Calculated properties

compound	symmetry	system	measured	functional	remark	result
orthorhombic bismuth antimonate (BiSbO4)	Cmmm	+2.4% [010] uniaxial strain	-	GW (G₀W₀@PBE)	-	theoretical bandgap energy 1.79 eV
zinc-blende GaN	F-43m	-	GaN (P63mc): transverse speed of sound 4.444 km/s (single crystal, average of measured single-crystal elastic constants); GaN (wurtzite, P63mc): Debye temperature 600 K	MACE-MPA-0 (machine-learned potential)	-	polycrystalline shear wave velocity 4.055 km s⁻¹; θD^el 589.8 K
orthorhombic Rb2NiTe2	Immm	-	-	r²SCAN+rVV10	-	average volume per atom 33.1 Å^3/atom
rhombohedral BaFe2HfO6	R32	-	-	PET-OMat-S (machine-learned potential)	without LO-TO splitting	highest Γ-point phonon frequency 687 cm^-1
hexagonal Ca3VCAs2	P-6m2	-	-	MACE-MPA-0 (machine-learned potential)	-	average volume per atom 21.9 Å^3/atom
hexagonal tungsten mononitride (WN)	P63/mmc	-	-	rev-vdW-DF2	-	N(E) within ~0.2 eV of EF 0.317 states/eV per atom; energy relative to the I4/mmm phase -158.9 meV atom⁻¹
α-quartz SiO2	P3221	+1% biaxial strain in the (0001) plane	unstrained SiO2 (P3121): volume 12.62 Å³/atom (diffraction)	LAK	-	average volume per atom 12.7 Å^3/atom
KNbO3	R-3	-	KNbO3 (P4mm): volume 12.98 Å³/atom (diffraction)	SevenNet-0 (machine-learned potential)	-	average volume per atom 15.9 Å^3/atom
tetragonal RuIrO4	P-421m	+1.5% biaxial strain parallel to (110)	-	r²SCAN+rVV10	-	N(E) within ~0.4 eV of EF 0.471 states/eV per atom
HfTiS2Se2	-	2D sheet, biaxially strained in plane by -0.8%	-	r2SCAN	-	conduction band minimum below the vacuum level 5.51 eV
antimony(III) sulfide (Sb2S3)	-	2D sheet, biaxially strained in plane by +1%	-	PBEsol+D3	without LO-TO splitting	highest Γ-point phonon frequency 289 cm^-1
rhombohedral manganese(II) titanate (MnTiO3)	R3c	-1.5% biaxial strain parallel to (0001)	unstrained MnTiO3 (R-3): volume 10.89 Å³/atom (diffraction)	MACE-MPA-0 (machine-learned potential)	-	average volume per atom 11.3 Å^3/atom
rhombohedral Ti5RuAlC3	R3m	+2% [0001] uniaxial strain	-	PBE	-	N(E) within ~0.2 eV of EF 0.465 states/eV per atom; strain energy per atom 4.669 meV atom⁻¹; uniaxial tensile stress (negative in compression) 5.489 GPa
NiAs-type molybdenum mononitride	P63/mmc	-1.5% [1-100] uniaxial strain	-	PET-OMAD-S (machine-learned potential)	without LO-TO splitting	highest Γ-point phonon frequency 641 cm^-1
tetragonal Na6O2BrI	P4/mmm	+0.5% biaxial strain parallel to (100)	-	PBE	-	cell length c 9.397 Å; D_calc 3.040 g cm⁻³; mean NN distance 2.525 Å; minimum distance from I to its nearest neighbors 3.309 Å; largest I–ligand distance in the first coordination shell 3.370 Å; perpendicular strain ε⊥ along the (100) normal -0.288 %
matlockite-type SrFBr	-	-	a = 4.218, c = 7.337 Å	PBE	-	cell parameter a 4.247 Å; cell length c 7.560 Å; D_calc 4.543 g cm⁻³; mean NN distance 2.778 Å; minimum distance from F to its nearest neighbors 2.537 Å; largest F–ligand distance in the first coordination shell 2.537 Å
CdGeAs4P2	P-6m2	-	-	PBE	-	average volume per atom 19.8 Å^3/atom
monoclinic HfZrSe4	P21/m	-	-	PBEsol	doubtful	harmonic average of the effective mass of holes over crystal directions 0.277 mₑ
cubic Fe5CdO8	F-43m	pressure: 6 GPa	-	PET-OMat-S (machine-learned potential)	-	average volume per atom 11.5 Å^3/atom
trigonal InAuCuSn	P3m1	-	-	r2SCAN	-	N(E) within ~0.2 eV of EF 0.305 states/eV per atom; Fermi velocity averaged over the Fermi surface 11.27 10⁵ m/s
rock-salt YN	Fm-3m	-	volume 14.50 Å³/atom (diffraction)	PET-OMAD-S (machine-learned potential)	-	average volume per atom 14.3 Å^3/atom
hexagonal titanium orthosilicate (TiSiO4)	P63mc	-	-	PBE	doubtful: it includes the strain energy of another functional's geometry	enthalpy of formation -2.84 eV atom⁻¹
trigonal Cu2MgHfS4	P-3m1	-	-	PBE	-	N(E) within ~0.2 eV of EF 0.496 states/eV per atom
trigonal zirconium(IV) sulfide (ZrS2)	P-3m1	-2.25% biaxial strain parallel to (0001)	-	PBE+D3(BJ)	-	theoretical direct gap Eg,dir 1.358 eV
antifluorite dimagnesium plumbide	-	+1.5% [001] uniaxial strain	-	PBEsol	without LO-TO splitting	highest Γ-point phonon frequency 205 cm^-1
hexagonal In3V3N8	P-6	-	-	PET-OMat-S (machine-learned potential)	without LO-TO splitting	highest Γ-point phonon frequency 879 cm^-1
orthorhombic strontium tin oxide (SrSnO3)	Imma	-1.5% biaxial strain parallel to (001)	-	rigid-ion Morse (force field)	-	strain energy per atom 5.583 meV atom⁻¹; average of the two in-plane principal stresses (tension taken as positive) -4.571 GPa
orthorhombic MnFe2CoNi8	Pmm2	+0.8% biaxial strain parallel to (010)	-	PET-OMat-S (machine-learned potential)	-	strain energy per atom 1.000 meV atom⁻¹; average of the two in-plane principal stresses (tension taken as positive) 1.784 GPa
trigonal Pt2Pd3Ge2Sn3	P3m1	pressure: 4 GPa	-	optB88-vdW	-	theoretical bandgap energy 0.00 eV
trigonal InGaP2	P3m1	+4.5% shear deformation between [11-20] and [1-100]	unstrained Ga0.5In0.5P (alloy, F-43m): band gap 1.9 eV (298 K, direct, random alloy (disordered Ga/In))	PBEsol	-	theoretical direct gap Eg,dir 0.457 eV
orthorhombic Ga2AlSb3	Imm2	-	-	PBE	-	bulk modulus B 46 GPa
triclinic Mg4SnGeSi2O12	P1	+2% biaxial strain parallel to (100)	-	PBEsol	-	strain energy per atom 3.953 meV atom⁻¹; average of the two in-plane principal stresses (tension taken as positive) 2.906 GPa